crystal	space group	case	method	remark	result	experiment
tetragonal BaPd2P2	P4/mmm, No. 123	-	r²SCAN	-	atomic volume 21 Å^3/atom	-
tetragonal HfBr2F2	P4/mmm, No. 123	-	r2SCAN+rVV10	-	atomic volume 30 Å^3/atom	-
tetragonal Sr2MnFeO6	P4/mmm, No. 123	-	r2SCAN+U	-	largest local moment 3.48 μB; μ_0M_s 0.74 T; magnitude of the spin polarisation P at the Fermi energy 6 %; FM stabilisation energy against the most favourable competing order 8 meV per magnetic atom	-
monoclinic Li2HfO3	C2/c, No. 15	-	HSE	-	net magnetization 0.0 μ_B/atom	-
CsCaHfF7	Cmcm	-	r²SCAN	-	atomic volume 17 Å^3/atom	-
TmGaO3	P63cm	-	r²SCAN	-	average surface energy of the equilibrium crystal shape 1.29 J/m2; flatness of the equilibrium crystal shape 1	-
monoclinic Sr2Ca(BO3)2	C2/m, No. 12	-	an optimally tuned hybrid (PBE-based, with a spin-orbit correction)	-	computed difference between the minimum direct gap and the fundamental gap with the optimally tuned hybrid functional 0.00 eV	-
ATS-type BPO4 molecular sieve at 2 bar and 400 K	-	10% SF6, bal. N2, swing to P_low = 0.02 bar	our DFT code (PBE-D4)	-	working capacity ΔN 0.345 mmol/g; share released 34.4 %	-
33% CuBr-alloyed CuI:Li (N_Li = 10^16.5 cm⁻³, T_growth = 350 °C, anion share = 0.81)	-	-	VASP (PBEsol with hybrid band edges)	-	log10 hole carrier concentration (cm-3) 18.67; thermal ionisation energy of the acceptor 0.179 eV; common logarithm of the compensating charge per cubic centimetre 18.63	-
orthorhombic Rh2InSi	Pmmn, No. 59	-	r²SCAN	-	mass density 8.81 g cm⁻³; energy above the lowest-energy combination of other phases 17 meV atom⁻¹; cohesive energy 5.17 eV per atom; N(E_F) 0.30 per eV per atom	-
orthorhombic W7B2	Cmmm, No. 65	-	r²SCAN	-	net magnetization 0.0 μ_B/atom	-
tetragonal Hg2GeS4	I-4, No. 82	-	r2SCAN+rVV10	-	atomic volume 23 Å^3/atom	-
tetragonal TmVO4	I41/amd, No. 141	-	r²SCAN	4f moments left out	net magnetization 0.0 μ_B/atom	-
C dopant in Al14Ga31In3N48 under an applied strain of −0.95%	-	-	our DFT code (r2SCAN, Freysoldt)	-	depth of the (+/−) level -0.0980 eV; defect correlation energy U 0.271 eV; energy for optical ionization 1.03 eV	-
orthorhombic ScOF	Pmmn, No. 59	-	r2SCAN+D4	-	atomic volume 12 Å^3/atom	ScOF (P21/c): volume = 11.46 Å³/atom (diffraction)
triclinic InGaS3	P-1, No. 2	-	HSE	-	computed VBM–CBM gap 3.1 eV	InGaS3 (P61): band gap = 2.73 eV (imaging spectroscopic ellipsometry)
BeCo2O4	P63mc	-	r²SCAN	-	mass density 5.61 g cm⁻³; energy above the lowest-energy combination of other phases 13 meV atom⁻¹; cohesive energy 5.31 eV per atom	-
full-Heusler Co2ZrSn	-	pair: Sn Zr	PET-OMATPES, in a cluster expansion on structures that the potential relaxed and DFT didn't	-	antisite concentration at 1000 K from a cluster expansion fitted to a machine-learned potential 0.0 %; energy of ordering from the cluster expansion of a machine-learned force field 227 meV atom⁻¹	-
hexagonal La3CuSnS7 (10-12)	P63, No. 173	-	r²SCAN	-	γ_surf 0.7 J/m2	-
V2ZnGaN	P3m1	-	r²SCAN	-	atomic volume 12 Å^3/atom	-
B2 YIn	Pm-3m	(211) surface	GGA-PBE	-	γ_surf 1.0 J/m2	-
YMgGeCl	P3m1	(01-12) surface	r²SCAN	-	γ_surf 0.5 J/m2	-
tetragonal TlAlF6	P42/m, No. 84	-	r2SCAN+rVV10	-	computed VBM–CBM gap 2.9 eV	-
La2Ni2As	Cmcm	-	r2SCAN+rVV10	-	mass density 7.22 g cm⁻³; energy above the lowest-energy combination of other phases 120 meV atom⁻¹; cohesive energy 5.05 eV per atom; N(E_F) 0.65 per eV per atom	-
lithium-doped ZnO with a dopant concentration of 10^15.3 cm⁻³, annealed at 950 °C after growth at 1200 °C, an anion share of 0.85 and a hydrogen partial pressure of 10^0 bar	-	-	VASP (PBEsol with hybrid band edges)	hydrogen from H2 or its compound with the anion, whichever gives it the lower chemical potential	position of the Fermi level at room temperature 0.510 eV; log₁₀ solid solubility (cm⁻³) 21.18; supersaturation of the dopant -1.66 eV	-
MgIr3B2	I-4m2	-	r²SCAN	-	atomic volume 12 Å^3/atom	-
Tb3Ni4Cd2	Amm2	-	r²SCAN	-	formation enthalpy -0.3 eV per atom	-
tetragonal CaAu2Si2 (101)	I4/mmm, No. 139	-	r²SCAN	-	γ_surf 0.9 J/m2	-
Föppl-structure Li2O2	-	-	HSE	-	computed direct gap E_g^dir 4.44 eV	optical gap = 3.0 eV (powder, 295 K, UV/Vis diffuse reflectance)
tetragonal BaSrF4	P4/nmm, No. 129	-	r2SCAN+rVV10	-	mass density 4.71 g cm⁻³; energy above the lowest-energy combination of other phases 15 meV atom⁻¹; cohesive energy 5.52 eV per atom	-
UMoO6	P-1	-	r2SCAN+rVV10	-	mass density 6.19 g cm⁻³; energy above the lowest-energy combination of other phases 31 meV atom⁻¹; cohesive energy 6.28 eV per atom	-
CaAcNi4	F-43m	-	r²SCAN	-	formation enthalpy -0.1 eV per atom	-